Computed values

At the r2SCAN level, hexagonal close-packed Zn (remark: the same as without the splitting, since it has no polar mode) shows a highest Γ phonon frequency (with NAC) of 151 1/cm.
At the HSE06 level, orthorhombic Al2H2O6Si [Pnma] shows a heat of formation of -2.50 eV atom⁻¹.
According to HSEsol, triclinic Ag2Mo2O7 has a calculated band gap Eg of 3.15 eV. Experimentally, it has a band gap of 2.63 eV (diffuse reflectance).
According to G₀W₀@r2SCAN, LiGaSe2 [Pna21] (on the r2SCAN structure) has a calculated band gap Eg of 3.78 eV. As measured, it has a band gap of 3.34 eV (single crystal, 298 K).
According to rev-vdW-DF2, RbSb [P212121] has a heat of formation of -0.45 eV atom⁻¹. When it is measured, the formation enthalpy is -100 kJ/mol, or -0.5182 eV/atom (298.15 K, National Bureau of Standards selected value).
According to revPBE, cubic AsB has a transverse optical phonon frequency at the Γ point of 672 1/cm. As measured, it has a zone-centre TO phonon of 695 cm⁻¹ (zinc blende, Raman scattering).
At the r2SCAN+D4 level, tetragonal Ag2Lu [I4/mmm] shows a cell volume per atom of 19.8 Å3/atom.
At the rVV10 level, orthorhombic C2LuNi [Amm2] shows a speed of sound for longitudinal waves of 5.63 km s⁻¹, a transverse sound speed cT of 3.23 km s⁻¹ and a TD of 465 K. Measurements on C2LuNi (monoclinic CDW superstructure, Cm) find a Debye temperature of 500 K (single crystal, calorimetric, low temperature specific heat).
According to vdW-DF-cx, trigonal EuP2Zn2 [P-3m1] has a heat of formation of -0.77 eV atom⁻¹.
According to BLYP, calcite-type CMgO3 has an a-axis length of 4.710 angstrom and a c of 15.368 angstrom. In experiments on it, a = 4.632, c = 14.991 Å.
According to B3LYP, PbBi2S4 [Pnma] (remark: it relaxed far from the starting structure) has an incompressibility of 23 GPa. Measurements on PbBi2S4 (Pnma) find a bulk modulus of 51 GPa (galenobismutite, single crystal, third-order Birch-Murnaghan fit to 20.9 GPa, X-ray diffraction under pressure).
At the PBEsol level, cubic INa [Fm-3m] shows a heat of formation of -1.26 eV atom⁻¹. Experiment gives it a formation enthalpy of -287.8 kJ/mol, or -1.491 eV/atom (298 K).
At the r2SCAN+D3 level, tetragonal HgIn2Te4 [I-42m] shows an a-axis length of 6.221 angstrom and a c of 12.690 angstrom. In the lab, it shows a = 6.186, c = 12.37 Å (defect stannite).
At the r2SCANh level, alpha-InCl [P213] shows a calculated minimum direct energy gap of 2.95 eV.
According to r2SCAN-L, hexagonal Ge3Zr5 [P6_3/mcm] has a magnetic moment of 0.00 Bohr magnetons per atom.
According to SCAN, cubic BrNaO3 [P2_13] has an a-axis length of 6.623 angstrom. Experimentally, it has a = 6.711 Å (gamma-irradiated to 19.94 Mrad, X-ray symmetric focusing camera).
According to rev-vdW-DF2, orthorhombic BiIO4 [Pca2_1] has a calculated minimum direct energy gap of 2.49 eV.
At the revPBE+D3 level, tetragonal HgPt [P4/mmm] shows a heat of formation of -0.02 eV atom⁻¹.
At the r2SCAN level, AlSb [F-43m] shows a cell volume per atom of 29.5 Å3/atom. In the lab, it shows a volume of 28.86 Å³/atom (diffraction).
According to revPBE+D3, beta-CdO3Te [Pnma] has a heat of formation of -1.06 eV atom⁻¹. As measured, CdO3Te (amorphous) has a formation enthalpy of -618 kJ/mol.
At the B3LYP level, forsterite (Mg2SiO4) [Pnma] shows an incompressibility of 125 GPa. Measurements on it find a bulk modulus of 129 GPa.
At the r2SCAN+D3 level, Fe3Al2Si4 [Cmcm] shows an a-axis length of 3.612 angstrom, a unit-cell parameter b of 12.058 angstrom and a c of 9.924 angstrom. Experiment gives Fe3Al2Si4 (Cmcm) a = 3.669, b = 12.385, c = 10.147 Å (293 K, diffraction, on the paper's own axes).
According to HSE06, monoclinic CuP2 [P2_1/c] has a calculated minimum direct energy gap of 1.61 eV.
At the PBE level, monoclinic BrInSb2Se4 [C2/m] shows a heat of formation of -0.42 eV atom⁻¹.